At the r2SCAN level, NbC (Immm) shows a Debye temperature from elastic wave velocities of 758.6 K. In experiments on NbC (Fm-3m), the Debye temperature is 790 K (calorimetric, T³ term of the low-temperature heat capacity).
At the optPBE-vdW level, PtNb2Te6 (C2/m) (at a pressure of 2 GPa) shows a density of states within about 0.2 eV of the Fermi energy of 0.272 states/eV per atom.